Computed values

rock-salt TiN (Fm-3m) by SCAN → density of states within about 0.2 eV of the Fermi level 0.404 states/eV per atom, mean Fermi velocity 7.397 10⁵ m/s
RuZrPb2O6 (R3m) by SevenNet-0 (machine-learned potential) → volume 14 Å³/atom
Al3PAs2 (P3m1), under biaxial strain of +1% in the (0001) plane by DFT-PBEsol → calculated smallest direct gap 1.986 eV
ZrSiGeC (R3m) by WC → calculated band gap 0.0 eV
AlB2-type YB2, under biaxial strain of +1.6% in the (0001) plane by DFT-PBE → density of states within about 0.2 eV of the Fermi level 0.313 states/eV per atom, mean Fermi velocity 6.048 10⁵ m/s, energy relative to the unstrained cell 6.884 meV/atom, mean in-plane stress, positive in tension 5.965 GPa
Ga4TeSeS2 (P3m1) by rVV10 → energy of formation -0.5 eV/atom
Al4PAs3 (Cc) by SCAN (remark: doubtful: it includes the strain energy of another functional's geometry) → energy relative to the Cm order with 42% unlike pairs -0.047 meV/atom
beta-RhLiO2 by PBE0@PBE → calculated band gap 4.0 eV
zinc-blende ZnS, uniaxially strained by +1.6% along [001] by Stillinger-Weber (force field) → volume 20 Å³/atom; vs lab value: unstrained ZnS (F-43m): volume = 20.51 Å³/atom (diffraction)
GaB3P4 (P-43m) by DFT-PBE → bulk modulus 131 GPa
Zn4MgS4Se (R3m), under biaxial strain of +2.4% in the (0001) plane by DFT-PBEsol → volume 21 Å³/atom
BiAgO2 (Pmc2_1), under biaxial strain of +2% in the (001) plane by HSE06@PBE → calculated smallest direct gap 1.770 eV
Ba2BiSbO6 (R-3) by DFT-r2SCAN → calculated smallest direct gap 3.317 eV
ZnCdS2 (P-4m2), under biaxial strain of -0.5% in the (110) plane by DFT-PBE (remark: without LO-TO splitting) → top optical phonon 293 cm-1
GaSbO4 (P3121), on the lattice of GaAsO4 by PBE0@PBE → calculated smallest direct gap 4.401 eV
MoN (P6_3/mmc), under biaxial strain of -2.4% in the (0001) plane by PET-OMAD-S (machine-learned potential) (remark: without LO-TO splitting) → top optical phonon 640 cm-1